{"compound": "Cu2H2OS", "space_group": "Pm", "system": "-1.6% biaxial strain in the (001) plane", "method": "MACE-MPA-0 (machine-learned potential)", "frequency of the lowest Γ-point optical mode (negative values denote imaginary frequencies) [1/cm]": 80.11}
{"compound": "Ba₂CaWO₆", "space_group": "I4/m", "system": "under biaxial strain of +2.4% in the (110) plane, other dimensions fixed", "method": "DFT-PBEsol", "frequency of the lowest Γ-point optical mode (negative values denote imaginary frequencies) [1/cm]": 25.33, "mean electronic dielectric constant ε_∞": 4.529, "direction-averaged n(0)": 2.128}
{"compound": "B₂NP", "space_group": "R3m", "system": "under biaxial strain of +2% in the (0001) plane", "method": "DFT-PBE", "frequency of the lowest Γ-point optical mode (negative values denote imaginary frequencies) [1/cm]": 294.6}
{"compound": "SnSi3Ge4", "space_group": "I-42m", "system": "+3.6% shear strain between [001] and [110]", "method": "DFT-PBEsol", "frequency of the lowest Γ-point optical mode (negative values denote imaginary frequencies) [1/cm]": 75.18}
{"compound": "rock salt LiCl", "system": "under biaxial strain of +3% in the (110) plane", "method": "DFT-PBEsol", "frequency of the lowest Γ-point optical mode (negative values denote imaginary frequencies) [1/cm]": 141.1, "mean electronic dielectric constant ε_∞": 3.022, "direction-averaged n(0)": 1.738, "measured": "unstrained LiCl (Fm-3m): electronic permittivity = 2.7 (table mostly at 300 K), refractive index = 1.662 (at 589.3 nm, immersion method)"}
{"compound": "BeCdZnSe₃", "space_group": "P3m1", "method": "MACE-MPA-0 (machine-learned potential)", "frequency of the lowest Γ-point optical mode (negative values denote imaginary frequencies) [1/cm]": 36.47}
{"compound": "NaCuSe", "space_group": "P4/nmm", "system": "ε_[110] = +2.4%, uniaxial", "method": "DFT-PBEsol", "frequency of the lowest Γ-point optical mode (negative values denote imaginary frequencies) [1/cm]": 41.68}
{"compound": "ZrO2", "space_group": "Pca21", "system": "-0.5% biaxial strain in the (001) plane", "method": "DFT-PBEsol", "frequency of the lowest Γ-point optical mode (negative values denote imaginary frequencies) [1/cm]": 125.0, "mean electronic dielectric constant ε_∞": 5.524, "direction-averaged n(0)": 2.350, "measured": "unstrained ZrO2 (phase not stated): electronic permittivity = 4.8 (refractive index squared), refractive index = 2.13"}
{"compound": "HfTi₃S₈", "space_group": "P4̄m2", "method": "GFN1-xTB (tight binding)", "frequency of the lowest Γ-point optical mode (negative values denote imaginary frequencies) [1/cm]": 41.57}
{"compound": "CaSrTi₂O₆", "space_group": "P4/mmm", "method": "PET-OMAD-S (machine-learned potential)", "frequency of the lowest Γ-point optical mode (negative values denote imaginary frequencies) [1/cm]": -127.4}
{"compound": "SrAl₂HfO₆", "space_group": "P4/mmm", "method": "DFT-PBE", "frequency of the lowest Γ-point optical mode (negative values denote imaginary frequencies) [1/cm]": -212.7}
{"compound": "Ge3Si5", "space_group": "Amm2", "system": "+4.5% biaxial strain in the (001) plane, other dimensions held", "method": "GFN1-xTB (tight binding)", "frequency of the lowest Γ-point optical mode (negative values denote imaginary frequencies) [1/cm]": 73.11}